Simulation summary

CIN (Pmmn), external pressure of 1.5 GPa / rVV10 / V/N: 22.8 Å3/atom
AlZnV₄C₂ (P6̄m2), +3% strain applied along the [11̄00] axis / HISS / V/N: 11.6 Å3/atom
montroydite (HgO) (Pnma), -2.4% uniaxial strain along [010] / r²SCAN+D3(BJ) / V/N: 16.0 Å3/atom [expt.: unstrained HgO (Pnma): volume 16.07 Å³/atom (diffraction)]
ordered Ga₀.₅Al₀.₅Sb (Cm) / r2SCAN / V/N: 29.2 Å3/atom
ZnAs2Te (R3m) / HSE06+D3(BJ) / V/N: 23.7 Å3/atom
K₂CAs₂ (C2/m) / optB88-vdW / V/N: 30.6 Å3/atom
Cu₄RuNb (F4̄3m) / PET-OMat-S (machine-learned potential) / V/N: 13.0 Å3/atom
ZrNiGeAs (P4/nmm) / PET-OMat-S (machine-learned potential) / V/N: 16.3 Å3/atom
CO2-III (Cmce), at 6 GPa / BEEF-vdW / V/N: 12.0 Å3/atom [expt.: CO2 (Pa-3) at ambient pressure: volume 14.82 Å³/atom (150 K, diffraction)]
Ni₂GeS₄ (Fd3̄m), (001) biaxial strain, ε = -3% / vdW-DF3-opt1 / V/N: 16.5 Å3/atom
Ir₉CrV₂ (P4/mmm) / HSE06 / V/N: 13.7 Å3/atom
In6TeSe2S3 (P3m1) / HSE06+D3 / V/N: 29.5 Å3/atom
RuNi2Ge4 (R-3m) / PET-OMat-S (machine-learned potential) / V/N: 15.3 Å3/atom
Ni₃CoGeSi₃ (R3) / HSE06 / V/N: 11.2 Å3/atom
Ti2Co3Ni2Al3 (P4mm), +1.5% uniaxial strain along [100] / PBEsol / V/N: 12.0 Å3/atom
VTiZrN₃ (P3m1), (0001) biaxial strain, ε = +0.8% / PET-OMat-S (machine-learned potential) / V/N: 10.3 Å3/atom